Simulation summary

MgRuSn4 [I4/mcm], under biaxial strain of -1.2% in the (001) plane | GGA-PBE | energy relative to the unstrained cell: 3.038 meV/atom | mean in-plane stress, positive in tension: -1.911 GPa
alpha-PbO2-type TiO2 | GGA-PBE | volume: 10.5 Å³ per atom [experiment: TiO2 (P42/mnm): volume 10.41 Å³/atom (diffraction)]